| Compound | Space group | experimental value | Theory | Remark | Enthalpy of formation [eV/atom] |
|---|---|---|---|---|---|
| Be3HgS2Te2 | R3m | - | MACE-MPA-0 (machine-learned potential) | - | -0.39 |
| GeZnO2 | P3m1, no. 156 | - | vdW-DF-C09 | - | -1.18 |
| ZrVC2 | P4/mmm, no. 123 | - | PET-OMat-S (machine-learned potential) | - | -0.50 |
| ZrSi3O8 | C2/m, no. 12 | - | PBEsol | doubtful: it includes the strain energy of another functional's geometry | -2.78 |
| In4PAs2Sb | Cm, no. 8 | - | PBE | - | -0.20 |
| Sn2GePb | P3m1, no. 156 | - | rSCAN | doubtful: it includes the strain energy of another functional's geometry | 0.15 |
| ordered Si0.75Ge0.25O2 | P1, no. 1 | - | r2SCAN | - | -2.65 |
| CoNi2Al6 | I4/mmm, no. 139 | - | PBEsol | - | -0.38 |
| ordered Ba0.75Sr0.25Si2 | R32, no. 155 | - | PET-OMat-S (machine-learned potential) | - | -0.31 |
| AlBNAs | R3m, no. 160 | - | PET-MAD-S 1.6 (machine-learned potential) | - | -0.28 |
| K2OsBr6 | Fm-3m, no. 225 | - | PBEsol | - | -1.02 |
| BaY2Zr | P-6m2 | - | PBEsol | - | 0.22 |
| MgPt | P213 | formation enthalpy = -0.816 eV per atom (give or take 0.022, at 298 K, by solution calorimetry) | r2SCAN | - | -0.77 |
| TaAs | P6_3mc, no. 186 | - | SCAN | doubtful: it includes the strain energy of another functional's geometry | 0.21 |
| ordered Si1.5Ge0.5C | P6_3mc, no. 186 | - | MACE-MPA-0 (machine-learned potential) | doubtful: it includes the strain energy of another functional's geometry | 0.11 |
| MnNiP | Pnma, no. 62 | - | r2SCAN | doubtful: it includes the strain energy of another functional's geometry | -0.60 |
| Pb3Ge7C2 | Cm, no. 8 | - | r2SCAN | - | 0.58 |
| Rb4GaNbF12 | P-3m1, no. 164 | - | PET-MAD-S 1.6 (machine-learned potential) | - | -3.22 |
| Heusler TiCo2Mn | Fm-3m, no. 225 | - | PBEsol | - | -0.26 |
| rutile-type CrO2 | - | formation enthalpy = -598 kJ/mol (298 K) | LDA | doubtful: it includes the strain energy of another functional's geometry | -2.22 |
| K2SeBr6 | Fm-3m | - | SCAN | doubtful: it includes the strain energy of another functional's geometry | -1.14 |
| Tm5Ni2Bi | I4/mcm, no. 140 | - | PBE | - | -0.47 |
| WS2 | Pa-3, no. 205 | WS2 (C7, P63/mmc): formation enthalpy = -259.4 kJ/mol (298.15 K) | PET-OMat-S (machine-learned potential) | doubtful: it includes the strain energy of another functional's geometry | -0.15 |
| AgGa4 | P-6m2 | - | PBE | doubtful: it includes the strain energy of another functional's geometry | 0.02 |
| Mn2PdCdSb2 | R3m, no. 160 | - | PET-OMat-S (machine-learned potential) | not the ground state | 0.07 |
| AgAlPCl | R3m, no. 160 | - | LDA | doubtful: it includes the strain energy of another functional's geometry | -0.44 |
| Cs2Sn2Cl3Br3 | P-4m2, no. 115 | - | MACE-MPA-0+D3(BJ) (machine-learned potential) | - | -1.59 |
| GaScBN3 | P3m1, no. 156 | - | r2SCAN+SOC | doubtful: it includes the strain energy of another functional's geometry | -0.74 |
| MoNbN2 | P4/mmm | - | PET-MAD-S 1.6 (machine-learned potential) | - | -0.63 |
| AgInSe2 | P3m1, no. 156 | AgInSe2 (I-42d): formation enthalpy = -241.8 kJ/mol, or -0.6265 eV/atom | PBEsol | - | -0.30 |
| In3GaSe2S2 | P3m1 | - | PET-MAD-S 1.6+D3(BJ) (machine-learned potential) | - | -0.71 |
| PtLiGe2 | Pnnm, no. 58 | - | PBEsol | - | -0.40 |